{"compound": "AsP3", "space_group": "Pm", "method": "vdW-DF3-opt2", "crystallographic density D_x [g/cm^3]": 3.41, "decomposition energy (negative if stable) [meV/atom]": 45}
{"compound": "La3AlTe6", "space_group": "P21212", "method": "r2SCAN", "average volume per atom [Å³/atom]": 32.8}
{"compound": "(N2)(N2O4)", "space_group": "P21/c", "method": "HSE06", "theoretical minimum direct energy gap [eV]": 4.67}
{"compound": "Nb4Na2O11", "space_group": "R-3c", "experiment": "Nb4Na2O11 (C2/c): band gap 3.6 eV (powder)", "method": "HSE06", "theoretical bandgap [eV]": 4.16}
{"compound": "Y4SiTe4", "space_group": "I4/m", "method": "r2SCAN", "remark": "the magnetic order is undecided", "total magnetic moment per atom [μ_B/atom]": 0.04}
{"compound": "fluorite-type NiSi2(311)", "system": "ISPIN = 1", "experiment": "NiSi2 (Fm-3m): work function 5.03 eV", "method": "PBEsol", "E_vac − E_F [eV]": 4.95}
{"compound": "ZrCdO3", "space_group": "Pna21", "method": "r2SCAN", "total magnetic moment per atom [μ_B/atom]": 0.00}
{"compound": "V13S24", "space_group": "P-31m", "method": "r2SCAN", "heat of formation [eV atom⁻¹]": -1.07}
{"compound": "Hf4Ge2N3", "space_group": "P-3m1", "method": "r2SCAN", "average volume per atom [Å³/atom]": 14.2}
{"compound": "MoFe6Sb4", "space_group": "I4mm", "method": "r2SCAN", "K_0 [GPa]": 76}
{"compound": "Pb3BiRu4O14", "space_group": "C2", "method": "r2SCAN", "heat of formation [eV atom⁻¹]": -1.20}
{"compound": "SnNi2Co2Mn2ScSb2", "space_group": "I-4m2", "method": "r2SCAN", "average volume per atom [Å³/atom]": 16.1}
{"compound": "AlGaS3", "space_group": "Cmc21", "method": "HSE06", "theoretical minimum direct energy gap [eV]": 3.65}
{"compound": "Zr15Pd2Mg31O64", "space_group": "P1", "method": "HSE06", "theoretical bandgap [eV]": 2.51}
{"compound": "CdCuGeO4(010)", "space_group": "P21/c", "system": "slab: large", "method": "the study of adsorption in HSE06 (starting from r²SCAN's structures)", "adsorption energy E_ads of OH calculated with the HSE06 hybrid functional [eV]": 1.37}
{"compound": "GeV2F12", "space_group": "R-3", "method": "r²SCAN+U+rVV10", "crystallographic density D_x [g/cm^3]": 3.75, "decomposition energy (negative if stable) [meV/atom]": 27}